{"formula": "ordered Ge₀.₁₂₅Si₀.₈₇₅", "sg": "R3, rhombohedral", "case": "N replacing Ge (NGe), 1-in-4 replacement", "xc": "PET-OMat-S (machine-learned potential)", "substitution energy E_sub [eV]": 0.4}
{"formula": "Hg₃Te₂Br₂", "sg": "I2₁3, cubic", "case": "Sb replacing Te (SbTe), 1-in-8 replacement", "xc": "HSE06@PBE", "remark": "doubtful", "calculated widest gap in the density of states around EF [eV]": 0.876, "total magnetization of the cell [μB]": 1, "expt.": "undoped Hg3Te2Br2 (cubic, I213): band gap = 2.7 eV"}
{"formula": "spinel ZnGa₂O₄", "sg": "Fd3̄m, cubic", "case": "neutral Ga-on-Zn antisite defect (GaZn), 28-atom cell, μi = μi(pure element)", "xc": "WC", "remark": "doubtful: it includes the strain energy of another functional's geometry", "formation enthalpy [eV]": 1.1}
{"formula": "marcasite-type RuTe₂ (1 0 0)", "case": "13.4 Å thick film", "xc": "DFT (PBEsol)", "vacuum work function [eV]": 4.5}
{"formula": "ThNi₂B₂C", "sg": "I4/mmm, tetragonal", "case": "Fe replacing Ni (FeNi), 1-in-10 replacement", "xc": "DFT (PBEsol)", "density of electronic states g(E) within roughly 0.4 eV on either side of the Fermi level [states/eV per atom]": 0.495}
{"formula": "TaTi₃Si₄", "sg": "Pmmm, orthorhombic", "case": "Mg replacing Ti (MgTi) (site 1 of 3), 1-in-12 replacement", "xc": "r2SCAN meta-GGA", "density of electronic states g(E) within roughly 0.4 eV on either side of the Fermi level [states/eV per atom]": 0.523}
{"formula": "Cd3Zn2Se4Te", "sg": "Cm", "xc": "HSE06@PBE", "calculated Eg (direct) [eV]": 1.371}
{"formula": "SnPbGe₂", "sg": "Pmm2, orthorhombic", "case": "In replacing Sn (InSn), x_In = 25%", "xc": "r2SCAN meta-GGA", "density of electronic states g(E) within roughly 0.4 eV on either side of the Fermi level [states/eV per atom]": 0.201}
{"formula": "TiVO₄", "sg": "P1, triclinic", "xc": "DFT (PBEsol)", "unit-cell parameter a [angstrom]": 4.558, "b-axis length [angstrom]": 5.394, "c [angstrom]": 5.412}
{"formula": "SnPtS₂Se₂", "sg": "P2/m, monoclinic", "case": "sheet, 2 layers thick", "xc": "PET-OMAD-S+D3(BJ) (machine-learned potential)", "cleavage energy Ecl [J m⁻²]": 0.7}
{"formula": "Ge2BiGaTe5", "sg": "P3m1", "case": "Br substituting for Te (site 4 of 5), 5% Br", "xc": "r2SCAN meta-GGA", "density of electronic states g(E) within roughly 0.4 eV on either side of the Fermi level [states/eV per atom]": 0.320}
{"formula": "ordered W₀.₅Mo₀.₅O₃", "case": "sheet", "xc": "DFT (PBEsol)", "remark": "doubtful", "vacuum work function [eV]": 8.6}
{"formula": "CsNiCl3", "sg": "P63/mmc", "xc": "MACE-MPA-0+D3(BJ) (machine-learned potential)", "formation energy [eV atom⁻¹]": -1.4}
{"formula": "MgPb (1 1 0)", "sg": "P4/mmm, tetragonal", "case": "15.7 Å thick film", "xc": "DFT (PBE)", "calculated band-gap energy [eV]": 0.0}
{"formula": "Ta₂NbV₃N₆", "sg": "P6̄, hexagonal", "xc": "DFT (PBE)", "remark": "doubtful: it includes the strain energy of another functional's geometry", "E_mix (ref. TaVN₂ and NbVN₂, both P6̄) [meV atom⁻¹]": 0.247}
{"formula": "MoNiSi", "case": "(110) film, about 10 Å thick (on the ordered crystal's own axes), with Cr for the outermost Mo", "xc": "r2SCAN meta-GGA", "net spin moment [Bohr magnetons per atom]": 0.7}
{"formula": "α-Si₃N₄", "sg": "P31c, trigonal", "xc": "PBE+D3", "remark": "doubtful: it includes the strain energy of another functional's geometry", "formation energy [eV atom⁻¹]": -1.2, "expt.": "formation enthalpy = -828.7 kJ/mol (powder, 298.15 K, fluorine combustion calorimetry)"}
{"formula": "NiPdGe₂", "sg": "Pmn2₁, orthorhombic", "xc": "PET-OMat-S (machine-learned potential)", "VRH shear modulus G [GPa]": 43.44, "aggregate Young's modulus Y (VRH) [GPa]": 116.5}
{"formula": "CuPt-ordered GaP₀.₅As₀.₅ (112̄0)", "case": "8.0 Å thick film", "xc": "r2SCAN meta-GGA", "conduction band minimum below the vacuum level [eV]": 4.1}
{"formula": "Al₃N₂As", "sg": "Cm, monoclinic", "case": "Ge replacing As (GeAs), 1-in-5 replacement", "xc": "SevenNet-l3i5 (machine-learned potential)", "substitution energy E_sub [eV]": 1.1}
{"formula": "VW3", "sg": "Cmmm", "case": "(010) surface, 8.9 Å film", "xc": "r2SCAN meta-GGA", "mean nearest-neighbour distance [angstrom]": 2.644, "separation of the film's two opposite outermost atomic planes [angstrom]": 6.576, "separation of the closest pair of atoms [angstrom]": 2.623}
{"formula": "L12 MnNi₃", "xc": "DFT (PBEsol)", "density of electronic states g(E) within roughly 0.4 eV on either side of the Fermi level [states/eV per atom]": 1.046, "spin polarization near EF [%]": 16.05, "largest on-site spin moment [μB]": 3.063, "expt.": "ordered moment = 3.18 μB (for Mn, ordered alloy, average Mn moment)"}
{"formula": "diamond-cubic Ge (1 1 1)", "sg": "Fd3̄m, cubic", "case": "H-capped slab of thickness 13.3 Å", "xc": "r2SCAN meta-GGA", "remark": "doubtful: it includes the strain energy of another functional's geometry", "surface formation energy with respect to the bulk and H₂ molecules [J m⁻²]": 0.282}
{"formula": "hexagonal Y₂O₃ (112̄0)", "sg": "P3̄m1, trigonal", "case": "11.0 Å thick film", "xc": "DFT (PBE)", "ionization potential (IP) [eV]": 4.3}
{"formula": "AgCuNiSn (1 1 0)", "sg": "F4̄3m, cubic", "case": "4.4 Å thick film", "xc": "r2SCAN meta-GGA", "vacuum work function [eV]": 4.2}
{"formula": "SrLi₄CTe (112̄0)", "sg": "R3m, rhombohedral", "case": "6.4 Å thick film", "xc": "DFT (PBE)", "mean nearest-neighbour distance [angstrom]": 2.333, "separation of the film's two opposite outermost atomic planes [angstrom]": 5.861, "separation of the closest pair of atoms [angstrom]": 1.983}
{"formula": "inverse spinel Mg₂TiO₄", "sg": "Imma, orthorhombic", "case": "neutral O vacancy defect (VO) (next to 3 Mg and 1 Ti), 28 atoms per supercell", "xc": "DFT (PBE)", "mean outward displacement of first-shell atoms from the defect site [angstrom]": 0.121, "largest atomic shift in the host crystal [angstrom]": 0.185}
{"formula": "Li8CeO6", "sg": "R-3", "case": "neutral Li vacancy (3-fold site), 30-atom cell, from the pure elements", "xc": "r2SCAN meta-GGA", "remark": "doubtful: it includes the strain energy of another functional's geometry", "formation enthalpy [eV]": 4.3}
{"formula": "galena (PbS)", "case": "neutral S-on-Pb antisite defect (SPb), 32 atoms per supercell", "xc": "DFT (PBE)", "remark": "doubtful", "total magnetization of the cell [μB]": 2}
{"formula": "SnGe", "sg": "F-43m", "case": "(110) surface, 10.8 Å film, hydrogen-capped", "xc": "DFT (PBE)", "surface formation energy with respect to the bulk and H₂ molecules [J m⁻²]": 0.322}
{"formula": "Sc2AlGaO6", "sg": "Cm", "xc": "DFT (PBEsol)", "formation energy [eV atom⁻¹]": -3.1}
{"formula": "MgSiN₂ (112̄0)", "sg": "R3̄m, rhombohedral", "case": "7.1 Å thick film", "xc": "DFT (PBE)", "conduction band minimum below the vacuum level [eV]": 2.9}